- FeZn5O6 (Cm): PBE formation energy -1.31 eV/atom
- rock-salt AgF (Fm-3m): PBE formation energy -0.95 eV/atom; vs experiment: formation enthalpy -204.6 kJ/mol (298 K)
- NiFe2 (I4/mmm): PET-OMat-S (machine-learned potential) formation energy -0.02 eV/atom
- RbCdCl3 (No. 186): LDA formation energy -1.63 eV/atom; vs experiment: RbCdCl3 (Pnma): formation enthalpy -856.3 kJ/mol (by solution calorimetry)